Computed values

compound	symmetry	case	theory	remark	result	observed
SnSi2	Fm-3m	-	revPBE	-	density of electronic states g(E) within roughly 0.2 eV on either side of the Fermi level 0.573 states/eV per atom; mean magnitude of the group velocity on the Fermi surface 11.36 10⁵ m/s	-
InSb	Cmcm	-	SevenNet-0 (machine-learned potential)	doubtful	energy difference ΔE vs. the rock salt (B1) structure -15.44 meV/atom	-
Zn8S2Se3Te3	Pm	-4.5% biaxial strain in the (001) plane	GLLB-SC	-	calculated min. direct gap 0.656 eV	-
2H-CuInO2	-	(0001) in-plane biaxial strain of +3.6%, no out-of-plane cell relaxation	DFT (PBE)	without LO-TO splitting	highest optical phonon frequency at Γ 625 cm-1	unstrained CuInO2 (3-layer polytype, R-3m): highest zone-centre phonon = 678 cm⁻¹ (powder, Raman)
RuPtPdNi	Pmmm	same cell size and shape as FePtPdNi	DFT (PBE)	-	net magnetic moment μ 0.0 μ_B/atom	-
Th2AsN2	I4/mmm	under an applied pressure of 2 GPa	DFT (PBEsol)	-	V/N 20 Å³/atom	-
AgAsO2	C2	+1.5% uniaxial strain along [001], other dimensions held	DFT (PBEsol)	-	static dielectric constant 9	-
MgSn3O4	P4mm	-	optB88-vdW	-	electron effective mass 0.50 m_0	-
hcp Ru	P63/mmc	+1.5% biaxial strain in the (10-10) plane	r2SCAN meta-GGA	-	V/N 14 Å³/atom	unstrained Ru (P63/mmc): volume = 13.57 Å³/atom (diffraction)
Ba2PbSn3O9	P4/mmm	-	HSE06@PBE	-	calculated min. direct gap 3.310 eV	-
cubic perovskite SrVO3	-	biaxial ε∥ = +1%, (111) plane	DFT (PBEsol)	-	calculated band gap Eg 0.0 eV	-
W3Mn	R-3m	-	PET-OMat-S (machine-learned potential)	-	VRH shear modulus G 118.1 GPa; Young's modulus (Voigt–Reuss–Hill average) 307.7 GPa; elastic constant C11 411.9 GPa; elastic constant C12 174.4 GPa; elastic constant C13 177.9 GPa; elastic constant C33 452.6 GPa	-
SrPbTi2O6	P4/mmm	-	AM05	-	E_f -2.8 eV/atom	-
SnO2	P6222	-	DFT (PBE)	-	softest optical mode frequency at q = 0 (negative if unstable) -93.54 cm-1; average high-frequency dielectric constant 3.100; static refractive index n(0) averaged over directions 1.761	SnO2 (rutile, P42/mnm): electronic permittivity = 4; SnO2 (tetragonal, P42/mnm): refractive index = 1.997 (293 K)
CdZnTiSe4	I-4	biaxial ε∥ = +3%, (001) plane	DFT (PBEsol)	-	unit-cell parameter a 5.735 angstrom; c-axis length 10.95 angstrom; density ρ 4.994 g/cm³; avg. NN distance rNN 2.450 angstrom; minimum distance from Se to its nearest neighbors 2.406 angstrom; maximum first-shell Se–neighbour separation r_max 2.640 angstrom	-
V5C2N3	R-3m	under an applied pressure of 8 GPa	DFT (PBEsol)	-	density of electronic states g(E) within roughly 0.2 eV on either side of the Fermi level 0.606 states/eV per atom	-
AuAg	Pm	-	DFT (PBEsol)	-	density of electronic states g(E) within roughly 0.2 eV on either side of the Fermi level 0.258 states/eV per atom	-
Ni4AgCuSn2	P4/mmm	+1% uniaxial strain along [100], other dimensions held	DFT (PBEsol)	-	density of electronic states g(E) within roughly 0.2 eV on either side of the Fermi level 0.572 states/eV per atom; energy relative to the unstrained structure 0.979 meV/atom; uniaxial stress (tension positive) 2.420 GPa	-
Ag6PbO5	I4mm	-	MACE-MPA-0 (machine-learned potential)	-	V/N 17 Å³/atom	-
α-NaAlH4	-	biaxial ε∥ = -3%, (001) plane	PET-OMAD-S (machine-learned potential)	-	V/N 11 Å³/atom	unstrained NaAlH4 (I41/a): volume = 11.92 Å³/atom (diffraction)
InGaP2	Cm	-	SevenNet-0+D3(BJ) (machine-learned potential)	-	E_f -0.3 eV/atom	-
AlBN2	P-4m2	+3.6% [100]/[001] shear strain	PET-MAD-S 1.6+D3(BJ) (machine-learned potential)	without LO-TO splitting	highest optical phonon frequency at Γ 972 cm-1	-
HfPtS4	P2/m	biaxial ε∥ = +1.5%, (100) plane	SevenNet-0+D3(BJ) (machine-learned potential)	without LO-TO splitting	highest optical phonon frequency at Γ 336 cm-1	-
GeSb2Se4	I-4m2	under an applied pressure of 1.5 GPa	DFT (PBE)	-	V/N 26 Å³/atom	-